DFT results

Q: What does MACE-MPA-0 (machine-learned potential) give for ordered MgS0.25Se0.25Te0.5 in Pm, no. 6 (external pressure of 1.5 GPa)?
A: The cell volume per atom is 28.6 A^3/atom.

Q: What does PBE give for Ir1 Nb1 O8 W2 in Cmmm, no. 65 (+1.12% shear, axes [100] and [010]) (remark: doubtful)?
A: The D(E) averaged from about 0.4 eV below to about 0.4 eV above EF is 0.486 states/eV per atom.

Task: estimate the LDA result for Ge2 O6 Sn1 in C2, no. 5 (remark: doubtful: it relaxed to a cell whose proportions differ from the given one's by over 8%).
Answer: cell volume per atom 13.2 A^3/atom

Task: estimate the LDA result for ordered Mg0.5Zn0.5Te in R3m, no. 160.
Answer: single-crystal elastic constant C33 81.31 GPa, single-crystal elastic constant C44 13.67 GPa, Voigt-Reuss-Hill Poisson ratio ν_VRH 0.334, vL (polycrystal) 3.769 km s⁻¹, isotropic aggregate VS 1.883 km s⁻¹ and Debye temperature from elastic wave velocities 203.1 K

Q: What does PET-MAD-S 1.6 (machine-learned potential) give for Hg5 Mg1 S3 Se3 in P3m1, no. 156?
A: The K0 is 50 GPa.

Task: estimate the PBE+D3(BJ) result for HfSnS2Se2 in Pm (at 1 GPa).
Answer: cell volume per atom 23.1 A^3/atom

Task: estimate the rev-vdW-DF2 result for Ti2NbN3 in Immm (+0.75% biaxial strain in the (001) plane).
Answer: computed energy gap 0.00 eV

Q: What does PBE give for ordered Mg0.75Cd0.125Zn0.125O in P4/mmm, no. 123 (uniaxial [001] strain of -1%) (remark: doubtful)?
A: The directional harmonic mean hole mass ⟨1/mh*⟩⁻¹ is 0.658 m₀.

Task: estimate the PBEsol result for alpha-B in R-3m (+3% uniaxial strain along [1-100]).
Answer: length of lattice vector a 4.982 Å, lattice constant c 12.48 Å, ρ_calc 2.453 g/cm³, mean nearest-neighbor separation 1.725 Å, min. B–1NN distance 1.670 Å and longest center-to-vertex distance in the B coordination polyhedron 2.068 Å
As measured, unstrained B (α-rhombohedral, R-3m) has a = 4.908, c = 12.567 Å. As measured, unstrained B (β, R-3m) has a density of 2.3 g/cm³.

Q: What does PBEsol give for scheelite SrWO4 (remark: without LO-TO splitting)?
A: The highest-frequency Γ mode without LO–TO splitting is 912 cm-1.
Experimentally, it has a highest zone-centre phonon of 921 cm⁻¹ (room-temperature Raman scattering).

Q: What does PBEsol give for ordered Sn2.5Ge0.5C2 in P3m1, no. 156?
A: The D(E) averaged from about 0.2 eV below to about 0.2 eV above EF is 0.348 states/eV per atom.

Q: What does PBEsol give for O5 Pb1 S2 in P21/c, no. 14 ((001) biaxial strain, ε = +1%)?
A: The directional harmonic mean hole mass ⟨1/mh*⟩⁻¹ is 1.595 m₀, the total energy per atom referenced to zero strain is 0.128 meV atom⁻¹ and the mean biaxial stress (tension positive) is 0.531 GPa.

Q: What does PBEsol give for As2 P1 Sc2 Tl1 in P-6m2, no. 187?
A: The D(E) averaged from about 0.2 eV below to about 0.2 eV above EF is 0.325 states/eV per atom.

Q: What does PBEsol+U give for FeZn5O6 in Cm?
A: The largest local spin magnetic moment μ_spin is 3.759 μ_B.

Q: What does r2SCAN give for C1 N4 Ta2 W3 in P-6m2, no. 187 ((11-20) biaxial strain, ε = -1%)?
A: The D(E) averaged from about 0.2 eV below to about 0.2 eV above EF is 0.373 states/eV per atom, the total energy per atom referenced to zero strain is 5.587 meV atom⁻¹ and the mean biaxial stress (tension positive) is -8.004 GPa.

Task: estimate the LDA result for ordered Hf0.5Ti0.5Si in Pmc21, no. 26 ((001) biaxial strain, ε = +1.5%).
Answer: length of lattice vector a 3.720 Å, b-axis lattice constant 10.25 Å, lattice constant c 6.548 Å, ρ_calc 7.514 g/cm³, mean nearest-neighbor separation 2.522 Å and min. Hf–1NN distance 2.635 Å

Task: estimate the PBEsol result for Al7 Nb3 Ni2 in Fmmm, no. 69.
Answer: formation energy -0.22 eV/atom

Q: What does LDA give for Sn1 Te4 Zn3 in P4/mmm, no. 123 (external pressure of 2 GPa)?
A: The D(E) averaged from about 0.2 eV below to about 0.2 eV above EF is 0.294 states/eV per atom.

Task: estimate the HSE03 result for wolframite InTaO4.
Answer: computed energy gap 4.89 eV

Task: estimate the rev-vdW-DF2 result for S1 Se1 Zr1 in P3m1, no. 156.
Answer: single-crystal elastic constant C33 39.70 GPa and single-crystal elastic constant C44 11.48 GPa

Q: What does PET-OMat-S (machine-learned potential) give for B2 TiRh (remark: doubtful: the cell is unstable against strain in DFT)?
A: The single-crystal elastic constant C11 is 109.0 GPa, the single-crystal elastic constant C12 is 214.5 GPa and the single-crystal elastic constant C44 is 50.28 GPa.

Task: estimate the HSE06@PBE result for ordered W0.25Mo0.75S2 in P-6m2, no. 187 (uniaxial [11-20] strain of +0.75%).
Answer: computed energy gap 1.25 eV

Q: What does PBEsol+U give for La2 Ni1 O6 Sn1 in Fm-3m, no. 225 (external pressure of 10 GPa)?
A: The magnetic moment is 0.20 Bohr magnetons per atom.

Task: estimate the PBE+U result for Cr1 F7 Hf1 in P21, no. 4.
Answer: length of lattice vector a 5.453 Å, b-axis lattice constant 5.353 Å, lattice constant c 9.205 Å and angle β between the conventional lattice vectors a and c 97.40 deg

Q: What does PBEsol give for a nanosheet of ordered In0.5Ga0.5Se (+1.5% in-plane biaxial strain) (remark: doubtful)?
A: The E_vac − E_VBM is 5.82 eV.

Q: What does r2SCAN give for Al1 Sb1 ((001) biaxial strain, ε = +3%)?
A: The computed minimum direct energy gap is 1.546 eV.
When unstrained Al1 Sb1 (F-43m) is measured, the smallest direct gap is 2.22 eV (300 K, optical).

Task: estimate the LDA result for Fe3SSe2 in P63/mmc.
Answer: magnetic moment 1.19 Bohr magnetons per atom

Task: estimate the PBEsol result for Bi1 Fe1 Te2 Zr2 in P-4m2, no. 115 ((001) biaxial strain, ε = +1.5%).
Answer: magnetic moment 0.35 Bohr magnetons per atom

Task: estimate the r2SCAN result for Ge1 O8 Pb1 Si2 in P3m1, no. 156.
Answer: cell volume per atom 21.1 A^3/atom

Task: estimate the PBE+D3(BJ) result for ordered MoS1.5Se0.5 in C2/m, no. 12 ((100) biaxial strain, ε = +0.8%).
Answer: computed minimum direct energy gap 1.436 eV

Q: What does PBEsol give for zinc-blende GaN?
A: The modulus of rigidity (Hill average) is 106.9 GPa, the polycrystalline Young's modulus (Hill) is 269.7 GPa, the total energy per atom referenced to the wurtzite (B4) structure is 5.84 meV atom⁻¹, the Voigt-Reuss-Hill Poisson ratio ν_VRH is 0.261 and the empirically predicted hardness HV is 16.14 GPa.
As measured, it has a Knoop hardness of 1830 kgf/mm² (zincblende). As measured, GaN (F-43m) has a Young's modulus of 293 GPa (film, Berkovich nanoindentation). As measured, GaN (P63mc) has a Poisson's ratio of 0.23 (biaxial strain, survey of literature data, x-ray lattice strain). As measured, GaN (wurtzite, P63mc) has a shear modulus of 121 GPa (single crystal, indentation).

Q: What does MS2 give for wurtzite MgTe in P63mc?
A: The modulus of rigidity (Hill average) is 13.26 GPa, the polycrystalline Young's modulus (Hill) is 35.65 GPa, the single-crystal elastic constant C11 is 57.01 GPa, the single-crystal elastic constant C12 is 31.11 GPa and the single-crystal elastic constant C13 is 25.80 GPa.